Simulation summary

PtSCl2 in P-1, -2.4% biaxial strain in the (100) plane | r2SCAN+rVV10 | longest distance from Cl to its first shell of neighbours 2.382 Å | strain normal to the (100) plane 3.523 %
MnCo3 in P63/mmc, hexagonal, on the lattice of WCo3 | GGA-PBEsol (remark: doubtful) | density of states within about 0.2 eV of the Fermi level 1.398 states/eV per atom | spin polarisation near the Fermi level -57.83 % | largest spin moment on one atom 2.687 μB [lab value: unstrained Co0.75Mn0.25 (alloy, Fm-3m): ordered moment = 0.6 μB (for Co, average moment)]
CaPbP2O8 in C2/c, monoclinic | GGA-PBEsol | onset of strong absorption (10 per μm) 2.536 eV | reflectance at 589 nm 15.05 % | extinction coefficient at 589 nm 0.110 | refractive index at 193 nm 1.877 | extinction coefficient at 193 nm 0.109
kyanite (Al2SiO5) | r2SCAN+D4 | hole mass (harmonic mean over directions) 2.407 m_e
TiMn4Mo5 in P4/mmm, tetragonal | r²SCAN (remark: doubtful) | theoretical band gap 0.00 eV
C22H24S2 in P-1, triclinic, at 1.5 GPa | SCC-DFTB+LJ (tight binding) | theoretical band gap 2.77 eV
Sr2PdCoSi2 in P-4m2, tetragonal | GGA-PBEsol | elastic constant C13 18.84 GPa | elastic constant C33 28.17 GPa | elastic constant C44 25.20 GPa | largest spin moment on one atom 0.415 μB | Poisson's ratio (Hill average) 0.175 | longitudinal speed of sound in a polycrystal 3.419 km/s
CrGa12 in Im-3, cubic | PBEsol+DMFT | theoretical band gap 0.00 eV
Ni6IrPt in P4/mmm, tetragonal, on the lattice of Rh6IrPt | TM | net moment 0.79 μB per atom
SnCu3O4 in Pc, monoclinic | r²SCAN (remark: doubtful: it includes the strain energy of another functional's geometry) | energy relative to the I-42m order 1.474 meV/atom
Hf4C2GeZn in P-6m2, hexagonal | PET-MAD-S 1.6 (machine-learned potential) | volume 15.9 Å³ per atom
Au2CuSn4 in C2/m, at 2 GPa | WC | density of states within about 0.2 eV of the Fermi level 0.326 states/eV per atom
CaCu2In in R-3m, rhombohedral | MACE-MPA-0 (machine-learned potential) (remark: without LO-TO splitting) | top optical phonon 198 cm⁻¹
C2H6Cd in P21/c, monoclinic, at 1 GPa | rVV10 | theoretical band gap 3.52 eV
CoPdNi4 in Pm, monoclinic | r²SCAN | density of states within about 0.2 eV of the Fermi level 0.955 states/eV per atom | spin polarisation near the Fermi level -70.08 % | largest spin moment on one atom 2.035 μB
ordered KSn2Se0.5S3.5 in P1, triclinic, +3% biaxial strain in the (010) plane, other dimensions held | PET-OMAD-S (machine-learned potential) | energy relative to the unstrained cell 6.373 meV/atom | mean in-plane stress, positive in tension 0.999 GPa
AgCd6Sn in P4/mmm, tetragonal | PET-MAD-S 1.6 (machine-learned potential) | elastic constant C44 3.32 GPa | Poisson's ratio (Hill average) 0.432
ScAl3BN5 in Cm | SCAN (remark: doubtful: it includes the strain energy of another functional's geometry) | energy of formation -1.42 eV per atom
anatase (titanium dioxide), +3.38% shear strain between [001] and [100] | mBEEF | mean electron mass 0.66 electron masses [lab value: unstrained TiO2 (anatase, I41/amd): electron mass = 1 m_e (approximate)]
ordered Hg0.4Cd0.6S0.8Te0.2 in R3m, rhombohedral, +1.5% biaxial strain in the (10-10) plane | SevenNet-0 (machine-learned potential) | energy relative to the unstrained cell 2.285 meV/atom | mean in-plane stress, positive in tension 0.861 GPa
Cd2Pb3SnS6 in P3m1, trigonal | PET-OMAD-S (machine-learned potential) | shear modulus (Hill average) 25.27 GPa | Young's modulus (Hill average) 66.66 GPa | elastic constant C11 89.00 GPa | elastic constant C12 42.52 GPa | elastic constant C13 50.31 GPa | elastic constant C33 88.31 GPa
Cu2MnSiSe4 in I-42m | PBEsol+DMFT | largest lasting moment of a d shell in the paramagnet 4.773 μB | largest instantaneous moment of a d shell 4.798 μB
chalcopyrite ZnSiP2 in I-42d | r2SCAN+D3(BJ) | theoretical smallest direct gap 1.567 eV [lab value: smallest direct gap = 2.96 eV (300 K, electroreflectance)]
TaVB4 in Pmma, orthorhombic | r²SCAN | elastic Debye temperature 812.3 K